Computed values

MACE-MPA-0 (machine-learned potential) run on (100) monoclinic AgAl6 surface [C2/m], 8.7 Å film finished: surface energy = 0.95 J/m2
PBE run on (11-20) WC-type molybdenum mononitride surface [P-6m2], 7.2 Å film finished: work function = 4.33 eV; vs measured: MoN (phase not stated): work function = 5.33 eV (capacitor top electrode material)
PET-MAD-S 1.6 (machine-learned potential) run on (110) zinc-blende SnGe surface, 8.8 Å film, hydrogen-capped finished: surface energy relative to the bulk and H2 molecules = 0.532 J/m²
r2SCAN run on lanthanum dititanate pyrochlore, substitutional tin on the titanium site (Sn_Ti), 1 in 8 finished: lattice constant a = 10.47 Å, mean distance from the doped site to its 6 nearest neighbours = 2.073 Å, change in volume per atom = 1.102 %
PBE+D3(BJ) run on monoclinic antimony tribromide [C2/m], nanosheet, 1 layer finished: mean distance to the nearest neighbour = 2.829 Å, height between the outermost atoms = 3.302 Å, lattice constant a = 6.991 Å
MACE-MPA-0 (machine-learned potential) run on tetragonal AlIn4Ga3N8 [P-4] finished: bulk modulus = 133 GPa
LDA run on Mg3SSe2 [P3m1], (11-20) surface, 4.2 Å film finished: ionization energy = 6.59 eV
r2SCAN run on trigonal Pt3S2Se4 [P3m1], substitutional chlorine on the sulfur site (Cl_S) (site 1 of 2), 1 in 8 finished: density of states within about 0.4 eV of the Fermi level = 0.199 states/eV per atom
GFN1-xTB (tight binding) run on trigonal MoSi4C5 [P3m1] finished: density of states within about 0.4 eV of the Fermi level = 0.351 states/eV per atom, shear modulus (Hill average) = 69.31 GPa, Young's modulus (Hill average) = 183.1 GPa, elastic constant C11 = 305.9 GPa, elastic constant C12 = 143.8 GPa, elastic constant C13 = 76.05 GPa
PBE run on CuPt-type Ga2AsSb finished: volume = 26.9 Å³/atom
PBEsol run on trigonal Cd2MgS3 [P3m1], substitutional arsenic on the sulfur site (As_S) (next to 1 Cd and 3 Mg), 1 in 12 finished: lattice constant a = 4.096 Å, lattice constant c = 10.08 Å, mean distance from the doped site to its 4 nearest neighbours = 2.592 Å, change in volume per atom = 1.547 %
PBE run on trigonal MoSi2C3 [P3m1], neutral carbon vacancy defect (v_C) (site 2 of 6), 48-atom cell finished: density of states within about 0.4 eV of the Fermi level = 0.290 states/eV per atom
LDA run on monoclinic TaNb2CN2 [C2], substitutional phosphorus on the carbon site (P_C), under +2.4% of biaxial strain in the (100) plane (on the ordered crystal's own axes), 1 in 4 finished: lattice constant a = 6.435 Å, lattice constant b = 5.227 Å, lattice constant c = 4.193 Å, mean distance from the doped site to its 6 nearest neighbours = 2.359 Å, change in volume per atom = 1.982 %
HSE06 run on (110) chalcopyrite CuTlSe2 surface, 4.1 Å film finished: electron affinity = 4.47 eV
PBEsol+D3(BJ) run on (10-10) hexagonal Zn2SSe surface [P6_3mc], 10.3 Å film finished: ionization energy = 5.61 eV
WC run on diaspore (HAlO2), (010) surface plane, 7.1 Å film finished: calculated smallest direct gap = 3.971 eV
PBEsol run on θ-Al2O3 [C2/m], (001) surface, 16.4 Å film finished: electron affinity = 3.78 eV; vs measured: Al2O3 (phase not stated): electron affinity = 1.35 eV
HSE06@PBE run on spinel sodium molybdate, neutral oxygen vacancy defect (v_O), 28-atom cell finished: calculated widest gap near the Fermi level = 3.241 eV, calculated gap between filled and empty levels = 2.766 eV; vs measured: undoped Na2MoO4 (Fd-3m): optical gap = 4.57 eV (absorption edge from [F(R)hv]^2 plot, UV-Vis diffuse reflectance)
r2SCAN+rVV10 run on cubic KSb2 [Fd-3m], neutral oxygen interstitial defect (O_i), 24-atom cell, K-rich (remark: doubtful: it includes the strain energy of another functional's geometry) finished: defect formation energy = -1.72 eV
PBE0@PBE run on GaAlO3 [R-3] finished: calculated band gap = 6.28 eV; vs measured: GaAlO3 (alloy, R-3c): band gap = 6.45 eV (film, XPS energy-loss onset)
rVV10 run on tetragonal SnCuO2 [P4mm], nanosheet, 4 layers (remark: doubtful) finished: work function = 5.43 eV
PBE run on HfTiSiGe [Pmmm] finished: density of states within about 0.4 eV of the Fermi level = 0.570 states/eV per atom
PBE run on tetragonal niobium nitride [I4_1md] finished: lattice constant a = 2.912 Å, lattice constant c = 10.34 Å
PET-OMat-S (machine-learned potential) run on (110) tetragonal ScYN2 surface [P4/mmm], 11.7 Å film finished: surface energy = 0.94 J/m2